First-principles data

- Ni3Si (space group Pm-3m), -1% biaxial strain in the (001) plane: AM05 volume per atom 10.3 Å3/atom
- ordered Ga₀.₇₅Al₀.₂₅As (space group P3m1), -1.5% uniaxial strain along [0001]: PBE+D3+SOC calculated min. direct gap 0.635 eV; vs measured: Ga0.75Al0.25As (alloy, F-43m): band gap 1.81 eV (film, 300 K, direct, reflectivity)
- TiMo₃ intermetallic (space group Cmmm): EAM (force field) bulk modulus B 209 GPa
- lithium silver oxide (LiAgO) (space group P4̄2m): GGA-PBE direction-averaged hole mass mh (harmonic mean) 0.911 m_e
- ZrSiO₄ (space group P4̄m2), on the lattice of ZrTiO4: optB88-vdW calculated Eg 1.07 eV; vs measured: unstrained ZrSiO4 (body-centred tetragonal, I41/amd): band gap 6.5 eV (approximate experimental value)
- AlB₄N₄P (space group Cm), at 2.5 GPa: rev-vdW-DF2 distance from N to its farthest first-shell neighbor 1.540 angstrom, ΔV/V0 -6.960 %
- Mo6CoAg (space group Pm-3): GGA-PBEsol calculated Eg 0.00 eV
- scandium indium aluminum nitride (ScIn₃Al₂N₆) (space group Cm): PET-OMat-S (machine-learned potential) G_Hill 65.09 GPa, Hill-averaged Young's modulus 169.0 GPa, Poisson's ratio (Voigt–Reuss–Hill average) 0.298, polycrystalline P-wave velocity 6.560 km/s, transverse wave speed cT in a polycrystalline solid 3.518 km/s, Debye temperature derived from elastic moduli 486.7 K
- magnesium cobalt oxide (MgCoO₂) (space group Pmmm), -1% biaxial strain in the (100) plane: DFT-LDA largest atomic spin magnetic moment 2.201 μB, E(ε) − E(0) 2.544 meV atom⁻¹, average in-plane stress (tensile positive) -4.023 GPa
- ordered In₀.₅Ga₀.₅As₀.₅Sb₀.₅ (space group P3m1), +1.6% biaxial strain in the (10-10) plane: DFT-LDA mean density of states in a window of roughly ±0.2 eV centred on EF 0.118 states/eV per atom, E(ε) − E(0) 4.209 meV atom⁻¹, average in-plane stress (tensile positive) 1.607 GPa
- molybdenum sulfide (MoS₂), two-dimensional structure, +2.4% biaxial strain in its plane: GFN1-xTB (tight binding) calculated min. direct gap 1.156 eV
- H₂Mg₂SiO₅ (space group Imm2), +2% biaxial strain in the (001) plane: SCAN average electron effective mass 0.47 m_e
- Fe2CoPd2Ni (space group Amm2): GGA-PBE calculated Eg 0.00 eV
- Mn₂Co₃Pd₃ intermetallic (space group P4̄m2), on the lattice of Mn2Co3Ni3: GGA-PBE total magnetic moment per atom 1.12 μ_B/atom
- Sr2ZrSnO6 (space group P4/m), -1% biaxial strain in the (110) plane: GGA-PBEsol lattice constant c 4.115 angstrom, ρ_calc 5.980 g/cm³, mean distance to the closest neighbouring atom 2.160 angstrom, minimum first-shell distance around Sn 2.032 angstrom, distance from Sn to its farthest first-shell neighbor 2.064 angstrom, (110) out-of-plane strain 0.603 %
- pyrite-type PdSe₂: GGA-PBEsol volume per atom 19.4 Å3/atom; vs measured: PdSe2 (Pbca): volume 21.20 Å³/atom (diffraction)
- CrTiCN (space group Pmmm), +2.4% biaxial strain in the (001) plane: GGA-PBE mean density of states in a window of roughly ±0.4 eV centred on EF 0.227 states/eV per atom, largest atomic spin magnetic moment 2.303 μB, E(ε) − E(0) 18.48 meV atom⁻¹, average in-plane stress (tensile positive) 12.53 GPa
- orthorhombic MgSiN₂ (space group Pna2₁): PBE+D3(BJ) volume per atom 10.6 Å3/atom
- wurtzite CdO (space group P63mc): PET-OMAD-S (machine-learned potential) G_Hill 13.03 GPa, Hill-averaged Young's modulus 37.48 GPa, second-order elastic constant C11 129.9 GPa, second-order elastic constant C12 102.9 GPa, second-order elastic constant C13 93.01 GPa, second-order elastic constant C33 101.7 GPa
- lanthanum yttrium aluminum oxide (LaYAl₂O₆) (space group Pm): GGA-PBE ρ_calc 4.958 g/cm³, mean distance to the closest neighbouring atom 1.962 angstrom, length of lattice vector a 5.936 angstrom, b lattice parameter 3.321 angstrom, lattice constant c 6.470 angstrom, ∠(a, c) of the conventional cell 97.23 degrees
- BAl₃P₂As₂ (space group P3m1): GW (G₀W₀@PBEsol) calculated Eg 1.32 eV
- BiSbTe₃, two-dimensional structure, -3% biaxial strain in its plane: PBE+D3(BJ) EA 3.80 eV
- ordered Sn₀.₅Si₀.₅O₂ (space group C2): GGA-PBE length of lattice vector a 9.139 angstrom, b lattice parameter 5.269 angstrom, lattice constant c 9.181 angstrom, ρ_calc 3.168 g/cm³, mean distance to the closest neighbouring atom 1.768 angstrom, ∠(a, c) of the conventional cell 91.69 degrees
- lanthanum cerium hydride (LaCeH₆) (space group R3̄m), -3.6% biaxial strain in the (11-20) plane: PET-OMat-S (machine-learned potential) volume per atom 10.0 Å3/atom
- Sn2GeSiO8 (space group Cmm2): GGA-PBEsol volume per atom 10.3 Å3/atom
- Mo2Sn2S7Se (space group P3m1): optB88-vdW calculated Eg 0.00 eV
- TiSiC₂ (space group P3m1): GGA-PBE calculated min. direct gap 1.374 eV
- TiV₄Mo intermetallic (space group F4̄3m), -1.6% uniaxial strain along [001]: GGA-PBEsol mean density of states in a window of roughly ±0.2 eV centred on EF 1.326 states/eV per atom, E(ε) − E(0) 0.984 meV atom⁻¹, tension-positive uniaxial stress -1.669 GPa
- TlAsO₄ (space group I4̄): GGA-PBEsol average electron effective mass 0.52 m_e
- P (space group Cmce), at 1 GPa: DFT-LDA calculated Eg 0.00 eV; vs measured: P (black phosphorus, Cmce) at ambient pressure: band gap 0.3 eV (bulk)
- Fe₆Co intermetallic (space group C2/m), -1% uniaxial strain along [001]: GGA-PBE total magnetic moment per atom 2.30 μ_B/atom
- bismuth selenide (Bi₃Se₄) (space group R3̄m), +1.6% uniaxial strain along [11-20]: revPBE+D3(BJ) mean density of states in a window of roughly ±0.2 eV centred on EF 0.380 states/eV per atom